Computed values

- Br6PbSbTl (P312): SCAN+rVV10 hole effective mass mh* harmonically averaged over directions 0.594 mₑ
- Pt2Si3 (P-3m1): HSE06 calculated bandgap energy 0.00 eV
- Au5Pd (P4/mmm): BLYP mean density of states in a window of roughly ±0.2 eV centred on EF 0.308 states/eV per atom
- Pd5Cu3 (P4/mmm), +1.5% shear strain between [100] and [001]: MEAM (force field) total energy per atom referenced to zero strain 0.745 meV/atom, shearing stress 1.205 GPa
- AgBaBiPdSb (Pma2): r2SCAN calculated bandgap energy 0.00 eV
- Pt3RuSi4Zr2 (P-4m2): WC mean density of states in a window of roughly ±0.2 eV centred on EF 0.341 states/eV per atom
- coesite (SiO2) (C2/c), +0.8% biaxial strain in the (010) plane: PBEsol effective mass of electrons 0.47 mₑ; vs lab value: SiO2 (amorphous): electron mass 0.5 m_e (film, tunnelling effective mass, thermally grown thin oxide, Fowler-Nordheim tunnelling)
- Cd4S2SnTe3 (I4mm), lattice parameters set to SnGe4S2Te3 values: PBEsol mean density of states in a window of roughly ±0.2 eV centred on EF 0.212 states/eV per atom
- Ge6Ta2Ti (C222), [001] axis strained uniaxially by +0.8%: PET-OMat-S (machine-learned potential) mean atomic volume 16.4 Å³/atom
- Co2Pd2Cu (I4mm): PBEsol net magnetic moment μ 0.75 Bohr magnetons per atom
- Mo2N (P-31m): OFR2 mean atomic volume 12.1 Å³/atom; vs lab value: Mo2N (I41/amd): volume 11.76 Å³/atom (diffraction)
- Co3Fe3Pt2 (P-4m2): revTPSS (remark: doubtful: it includes the strain energy of another functional's geometry) E_form -0.08 eV/atom